According to r2SCAN, fluorite-type mercuric fluoride ([111] axis strained uniaxially by -0.8%) (remark: doubtful) has a calculated min. direct gap of 1.407 eV.
According to PBEsol, AlB$_{2}$N$_{3}$ (space group I$\bar{4}$m2, No. 119) (biaxially strained by +1.6% in the (001) plane) has a calculated min. direct gap of 3.337 eV.
According to HSE06@PBE, B3 aluminum phosphide ([001] axis strained uniaxially by +2.4%) has a calculated min. direct gap of 4.019 eV. Experimentally, unstrained AlP (zincblende, F-43m) has a smallest direct gap of 3.62 eV (298 K).
At the GW (G0W0@PBEsol) level, lead titanate (space group P4mm, No. 99) (biaxially strained by +1.5% in the (001) plane) shows a calculated min. direct gap of 3.635 eV.
At the HSE06 level, half-Heusler LuPtSb (space group F-43m) shows a calculated min. direct gap of 0.610 eV.
According to HSE06@PBE, barium zinc tungstate (space group Fm$\bar{3}$m, No. 225) (external pressure of 2 GPa) has a calculated min. direct gap of 4.963 eV.
At the PBEsol level, B1 rubidium chloride shows a calculated min. direct gap of 4.902 eV. Measurements on RbCl (Fm-3m) find a band gap of 8.3 eV.
At the SCAN level, Cs2AgSbCl6 double perovskite (space group Fm-3m) shows a calculated min. direct gap of 2.577 eV.
At the GW (G0W0@PBEsol) level, zinc-blende BP (space group F-43m) (-1.5% biaxial strain in the (111) plane) shows a calculated min. direct gap of 4.056 eV. In the lab, BP (F-43m) shows a smallest direct gap of 4.25 eV (film, photo- and electroreflectance).
According to optB86b-vdW, alpha-boron (biaxially strained by -3% in the (0001) plane) has a calculated min. direct gap of 1.208 eV. When B (amorphous) is measured, the smallest direct gap is 1.38 eV (film, from spectral dependence of imaginary permittivity, optical constants).
According to PBEsol, zinc blende aluminum arsenide has a calculated min. direct gap of 1.869 eV. When AlAs (F-43m) is measured, the smallest direct gap is 3.02 eV (zincblende, 300 K).
According to HSEsol, β-sodium azide (initial structure: R$\bar{3}$m) has a calculated min. direct gap of 5.744 eV.
At the r2SCAN+D3(BJ) level, zinc-blende CdTe (space group F-43m) (+0.75% biaxial strain in the (111) plane) shows a calculated min. direct gap of 1.133 eV. When unstrained CdTe (F-43m) is measured, the band gap is 1.4 eV (298 K, direct).
At the PBEsol level, cadmium fluoride (space group P4$_{2}$/mnm, No. 136) shows a calculated min. direct gap of 2.705 eV. In experiments on CdF2 (Fm-3m), the smallest direct gap is 8.7 eV.
At the PBE0@PBE level, Al$_{2}$PSb (space group P$\bar{4}$m2, No. 115) (external pressure of 2 GPa) shows a calculated min. direct gap of 1.850 eV.
At the GW (G0W0@PBE) level, MgO (space group Fm-3m) (-3.6% biaxial strain in the (111) plane, other dimensions held) shows a calculated min. direct gap of 7.937 eV. Experimentally, unstrained MgO (rock salt, Fm-3m) has a band gap of 7.7 eV.
At the PBEsol0 level, 2H-SiC (space group P63mc) (+0.8% biaxial strain in the (0001) plane) shows a calculated min. direct gap of 5.644 eV. Experiment gives unstrained SiC (cubic, F-43m) a smallest direct gap of 6.0 eV (300 K).
According to GW (G0W0@PBEsol), c-boron nitride has a calculated min. direct gap of 11.01 eV. Experiment gives BN (hexagonal (h-BN), P63/mmc) a smallest direct gap of 6.4 eV (film, 300 K, photocurrent spectroscopy).
At the PBE level, SiSn (space group P$\bar{6}$m2, No. 187) (remark: doubtful: the gap is so narrow that the bands may be crossed or inverted) shows a calculated min. direct gap of 0.081 eV.
According to PBEsol, cubic perovskite CsCaF3 (space group Pm-3m) (at 2 GPa) has a calculated min. direct gap of 7.291 eV.
According to HSE06@PBE, zinc-blende ZnSe (space group F-43m) has a calculated min. direct gap of 2.370 eV. Measurements on it find a band gap of 2.67 eV (zincblende).
According to PBE+D3, B3 aluminum antimonide (biaxially strained by +1.5% in the (001) plane) has a calculated min. direct gap of 1.363 eV. Measurements on unstrained AlSb (F-43m) find a smallest direct gap of 2.3 eV.
At the PBEsol level, Ca2ZnN2 (space group I4/mmm) (+0.8% biaxial strain in the (001) plane) shows a calculated min. direct gap of 1.037 eV. In the lab, unstrained Ca2ZnN2 (crystalline Ca2ZnN2, I4/mmm) shows a smallest direct gap of 1.9 eV (powder).
According to PBEsol, zinc germanium nitride (space group R$\bar{3}$m, No. 166) (biaxially strained by -2.4% in the (0001) plane) has a calculated min. direct gap of 1.169 eV. In experiments on unstrained ZnGeN2 (orthorhombic, Pna21), the band gap is 3.3 eV.
At the PW91 level, rhombohedral germanium telluride (external pressure of 0.5 GPa) shows a calculated min. direct gap of 0.746 eV.
According to GW (G0W0@PBE), GaAl2P2As (space group I-4m2) has a calculated min. direct gap of 2.484 eV.
At the HSE06@PBE level, brucite MgH2O2 (space group P-3m1) (at 6 GPa) shows a calculated min. direct gap of 7.005 eV.
According to PBE0, CsAu$_{3}$Te$_{2}$ (space group P$\bar{3}$m1, No. 164) (using the CsAu$_{3}$Se$_{2}$ cell parameters) has a calculated min. direct gap of 2.829 eV.
According to SCAN, rhombohedral LaAlO3 (space group R-3c) (at 4 GPa) has a calculated min. direct gap of 4.491 eV. Experimentally, LaAlO3 (perovskite, R-3c) at ambient pressure has a band gap of 5.6 eV.
According to PBE, rock-salt MgS (space group Fm-3m) (+1% uniaxial strain along [001]) has a calculated min. direct gap of 3.745 eV.
According to LDA+SOC, antifluorite K2Se (space group Fm-3m) (at 1 GPa) has a calculated min. direct gap of 2.198 eV.
At the PBE level, Al3PSb2 (space group Imm2) shows a calculated min. direct gap of 0.971 eV.